{"compound": "F3Li2N3Nb2", "space_group": "#5", "method": "GGA-PBEsol", "volume [Å³/atom]": 11.6}
{"compound": "ordered ZnS0.5Se0.5", "space_group": "#156", "method": "Stillinger-Weber (force field)", "volume [Å³/atom]": 21.4}
{"compound": "Tl3NS3", "space_group": "R3m", "method": "GGA-PBE", "volume [Å³/atom]": 25.9}
{"compound": "Cr2N2NbW", "space_group": "#129", "method": "GGA-PBE", "volume [Å³/atom]": 11.0}
{"compound": "GeO8SiZr2", "space_group": "#82", "method": "GGA-PBEsol", "volume [Å³/atom]": 10.1}
{"compound": "γ-tellurium dioxide", "method": "GGA-PBE", "volume [Å³/atom]": 16.8, "experiment": "volume 15.23 Å³/atom (diffraction)"}
{"compound": "Br3Cl3Cs2Sn", "space_group": "#42", "method": "GGA-PBEsol", "volume [Å³/atom]": 33.1}
{"compound": "Au4PbSiP2Sb2", "space_group": "Amm2", "method": "GGA-PBEsol", "volume [Å³/atom]": 22.9}
{"compound": "CHfNZr", "space_group": "#156", "method": "GGA-PBEsol", "volume [Å³/atom]": 12.1}
{"compound": "Al2AsIn3Sb4", "space_group": "#8", "method": "GGA-PBE", "volume [Å³/atom]": 32.3}
{"compound": "In3NAs2", "space_group": "Imm2", "method": "WC", "volume [Å³/atom]": 23.7}
{"compound": "YNbO4 (yttrium niobate)", "space_group": "#13", "method": "SevenNet-0 (machine-learned potential)", "volume [Å³/atom]": 12.7, "experiment": "YNbO4 (C2/c): volume 12.22 Å³/atom (diffraction)"}
{"compound": "orthorhombic palladium monosilicide", "method": "LDA", "volume [Å³/atom]": 14.3, "experiment": "volume 14.51 Å³/atom (diffraction)"}
{"compound": "Cd2STe2Zn", "space_group": "#44", "method": "Stillinger-Weber (force field)", "volume [Å³/atom]": 28.8}
{"compound": "ReW2MoTe8", "space_group": "Pm", "method": "PBE+D3(BJ)", "volume [Å³/atom]": 24.6}
{"compound": "AlAs3GaIn", "space_group": "#6", "method": "r²SCAN", "volume [Å³/atom]": 24.6}